Measurements on SO2 (Aea2) find a volume of 18.45 Å³/atom (143 K, diffraction). r2SCAN+rVV10 gives SO2 (Aea2) an atomic volume of 16.5 Å^3/atom. DFT (PBEsol) gives Hg2Zn2S3Te (R3m) (-1% biaxial strain in the (11-20) plane) a strain-induced change in total energy of 1.321 meV atom⁻¹ and a mean biaxial stress (tension positive) of -0.886 GPa. PET-OMat-S (machine-learned potential) gives ScVIr6 (P4/mmm) (remark: without LO-TO splitting) a highest phonon wavenumber at q = 0 (without LO–TO splitting) of 274 cm^-1. PET-MAD-S 1.6 (machine-learned potential) predicts that Ca4MgCdP2As2 (Cm) (+0.5% biaxial strain in the (001) plane) has an atomic volume of 24.7 Å^3/atom. DFT-LDA gives BaInSiF (P4/nmm) an atomic volume of 22.4 Å^3/atom. r2SCAN+SOC predicts that LiZr4In (Cmmm) has an atomic volume of 22.0 Å^3/atom. PET-OMat-S (machine-learned potential) predicts that Y2AuMg (Fm-3m) (biaxially strained by +1% in the (111) plane) has a strain-induced change in total energy of 1.564 meV atom⁻¹ and a mean biaxial stress (tension positive) of 1.017 GPa. MS-PBEl predicts that Sr6Pt2Au (P-31m) (biaxially strained by -1.2% in the (0001) plane) has an atomic volume of 39.6 Å^3/atom. optB88-vdW predicts that palladium metaarsenate (PdAs2O6) (P-31m) (+1% biaxial (10-10) strain at constant perpendicular cell length) has a mean density of states in a window of roughly ±0.2 eV centred on EF of 0.449 states/eV per atom. DFT-LDA gives γ-nitrogen (N) (at p = 4 GPa) an orientationally averaged effective hole mass (harmonic average) of 3.651 m_e. DFT (PBEsol) predicts that Ta6W5Nb (Immm) has an incompressibility of 249 GPa. r2SCAN meta-GGA gives V7Pd9 (I4/mmm) an atomic volume of 14.0 Å^3/atom. DFT-LDA gives UCo2Ge2 (I4/mmm) (+2.4% biaxial strain in the (001) plane, other dimensions held) (remark: doubtful: the run may have ended in a false, metastable or unconverged electronic or spin state) a mean density of states in a window of roughly ±0.2 eV centred on EF of 2.127 states/eV per atom, a spin polarization ratio near the Fermi energy of -14.84 %, a largest single-site spin moment (m_max) of 0.729 μ_B, a strain-induced change in total energy of 24.79 meV atom⁻¹ and a mean biaxial stress (tension positive) of 8.148 GPa. r2SCAN+rVV10 gives SnZnO2 (P21/m) an orientationally averaged effective hole mass (harmonic average) of 1.448 m_e. Measurements on KTaO3 (cubic perovskite, Pm-3m) find a Debye temperature of 594 K (from elastic constants, low-temperature limit). HSE06 hybrid DFT gives KTaO3 (R-3) a polycrystalline transverse sound velocity of 2.500 km s⁻¹ and a θD from the mean sound velocity of 334.5 K. PET-OMat-S (machine-learned potential) gives Hf4CuAl (P4/mmm) a ΔEf of -0.20 eV per atom. In the lab, C5H10N2NiO8 (P-1) at ambient pressure shows a volume of 9.37 Å³/atom (200 K, diffraction). rVV10 predicts that C5H10N2NiO8 (P-1) (at p = 2 GPa) has an atomic volume of 8.7 Å^3/atom. SevenNet-0 (machine-learned potential) gives Cr7Al (I4/mmm) a shear modulus (VRH average) of 26.66 GPa, a Young's modulus E in the Hill approximation of 76.03 GPa, a C11 of 245.3 GPa, a C12 of 206.1 GPa, a C13 of 142.2 GPa and a C33 of 163.5 GPa. HSE06+D3 gives C6Al2Cl10N2S4 (P-1) (at p = 4.5 GPa) a distance from chlorine to the furthest atom in its first coordination sphere of 2.162 Å and a ΔV/V0 of -21.05 %. r2SCAN meta-GGA gives ordered Al0.5Ga0.5N (P3m1) (uniaxial ε_[11-20] = +2.4%, ε⊥ = 0) an orientationally averaged effective hole mass (harmonic average) of 0.636 m_e, a strain-induced change in total energy of 7.420 meV atom⁻¹ and a uniaxial stress (tension positive) of 9.159 GPa. DFT (PBEsol) gives ZrVSi (P-62m) a net spin moment of 0.11 μB per atom. r2SCAN meta-GGA predicts that Cs2NaSbO4 (I-4) has a me* of 0.46 m_e. DFT-LDA predicts that ScCoBC (Pmc21) has a mean density of states in a window of roughly ±0.4 eV centred on EF of 0.616 states/eV per atom. TM predicts that MoCo2Al (Fm-3m) has a mean density of states in a window of roughly ±0.2 eV centred on EF of 0.642 states/eV per atom, an average vF of 2.871 10⁵ m/s, a spin polarization ratio near the Fermi energy of 86.23 % and a largest single-site spin moment (m_max) of 1.231 μ_B.